Simulation summary

| Compound | Space group | System | Method | Remark | Result | expt. |
|---|---|---|---|---|---|---|
| TiNb2CN2 | Imm2 | (010) surface, 4.3 Å film | PBEsol | - | ⟨d_NN⟩ 2.109 Å; z_max − z_min of the slab's atomic positions 2.382 Å; shortest nearest-neighbor distance 2.065 Å | - |
| (010)-oriented PdSeS surface | Pca21 | 11.4 Å slab | optB88-vdW | doubtful: the gap is so narrow that the bands may be crossed or inverted | calculated electronic band gap 0.03 eV | bulk PdSeS (PdS2 type): band gap = 0.65 eV |
| gallium aluminum telluride GaAlTe2 | P3m1 | isolated sheet, thickness of 3 layers | PBE+D3(BJ) | doubtful | electron affinity (EA) 3.96 eV | - |
| indium aluminum oxide InAlO3 | R3c | In_Al^0 center, 40-atom simulation cell | HSE06@PBE | - | calculated max. energy gap near E_F 3.818 eV; calculated energy separation between the highest filled and lowest empty states 3.818 eV | - |
| (11-20)-oriented KAsF6 surface | R-3 | 3.7 Å slab | PET-MAD-S 1.6+D3(BJ) (machine-learned potential) | - | surface energy per unit area 0.21 J m-2 | - |
| Sc-Ru compound ScRu | - | (110)-oriented slab, thickness ≈ 9 Å, Ti substituted for the outermost Sc | PBEsol | - | N(E) within ~0.2 eV of E_F 0.877 states/eV per atom | - |
| AgBiPCl | - | isolated sheet, +1% in-plane biaxial strain | PBEsol | doubtful | ionisation energy 3.99 eV | - |
| InB5Al2N8 | I-4m2 | In_Al^0 center, 32-site supercell, all Δμ = 0 relative to the elemental phases | LDA | doubtful: it includes the strain energy of another functional's geometry | defect formation energy 4.82 eV | - |
| (010)-oriented MoGeSi surface | Fdd2 | 4.4 Å slab | r2SCAN | - | ⟨d_NN⟩ 2.505 Å; z_max − z_min of the slab's atomic positions 2.491 Å; shortest nearest-neighbor distance 2.448 Å | - |
| face-centered cubic Au | - | - | r2SCAN+D3(BJ) | - | volume 17.2 Å³ per atom | volume = 16.88 Å³/atom (293 K, diffraction) |
| (001)-oriented Al2SiO5 surface | Cmcm | 4.5 Å slab | PBEsol | - | ionisation energy 5.27 eV | - |
| GaAl2Sb3 | Imm2 | (010) surface, 13.2 Å film | PBE | - | ⟨d_NN⟩ 2.687 Å; z_max − z_min of the slab's atomic positions 11.57 Å; shortest nearest-neighbor distance 2.669 Å | - |